formula & symmetry & system & observed & functional & remark & result \\
\hline
CaTiWO$_{6}$ & P$\bar{3}$1c & conduction-band electrons & - & HSE06 with spin–orbit coupling & The electrons are so heavy that they may hop rather than move in bands, which the calculation assumes & highest power factor over relaxation time (300 K) 6.6 ×10¹⁰ W/(m K² s); highest power factor over relaxation time (600 K) 9.5 ×10¹⁰ W/(m K² s); highest power factor over relaxation time (900 K) 10 ×10¹⁰ W/(m K² s) \\
ZnGeP$_{2}$ & P$\bar{4}$m2 & - & ZnGeP2 (I-42d): highest zone-centre phonon = 399 cm⁻¹ (optical phonon spectroscopy) & r²SCAN & without LO-TO splitting & highest zone-center phonon frequency 379 cm-1 \\
RuB$_{2}$ & Pmmn & conduction-band electrons & - & r2SCAN with spin–orbit coupling & The undoped crystal's own electrons and holes change the coefficient by 10 μV/K or more up to 10²¹ per cm³ at 300 K, up to 10²¹ at 600 K and up to 10²¹ at 900 K, and the second set's often at heavier doping and lower temperature too. Those values hang on the overlap, and on giving electrons and holes the same relaxation time. r2SCAN can close a real gap. HSE06 gives these bands no gap & Seebeck coefficient at 900 K (doping 1e+18 per cm³) -3 μV/K; Seebeck coefficient at 900 K (doping 1e+19 per cm³) -3 μV/K; Seebeck coefficient at 900 K (doping 1e+20 per cm³) -3 μV/K; Seebeck coefficient at 900 K (doping 1e+21 per cm³) -6 μV/K \\
27R-SiC & R3m & - & - & r²SCAN & signs depend on the cell's orientation & ions' part of the Pockels coefficient (r51) -0.25 pm/V; ions' part of the Pockels coefficient (r13) -0.28 pm/V; ions' part of the Pockels coefficient (r33) 0.71 pm/V; ions' part of the Pockels coefficient (r22) 0.04 pm/V \\
GeSbF5 & P1 & - & - & r2SCAN+rVV10 & - & highest phonon frequency 613 cm-1; highest longitudinal phonon frequency at gamma 613 cm-1; mean phonon frequency 230 cm-1; Debye temperature of the mean phonon frequency 441 K; widest phonon gap 6 cm-1; zero point energy 42.8 meV/atom \\
Zr$_{15}$VO$_{32}$ & P1 & - & - & r2SCAN+U & without LO-TO splitting & highest zone-center phonon frequency 797 cm-1 \\
L12 TmAl$_{3}$ & - & - & - & r²SCAN & - & rms displacement along one axis at 298 K (Tm) 0.062 Å; rms displacement along one axis at 298 K (Al) 0.084 Å \\
Ba$_{5}$ZrN$_{4}$F$_{2}$ & Amm2 & - & - & r2SCAN with spin–orbit coupling & The undoped crystal's own electrons and holes change the coefficient by 10 μV/K or more up to 10¹⁸ per cm³ at 900 K, and the second set's often at heavier doping and lower temperature too. Those values hang on the gap, and on giving electrons and holes the same relaxation time. r2SCAN usually makes a gap too narrow. HSE06 gives these bands a gap of 1.81 eV & undoped Seebeck coefficient with scattering by density of states (900 K) -675 μV/K \\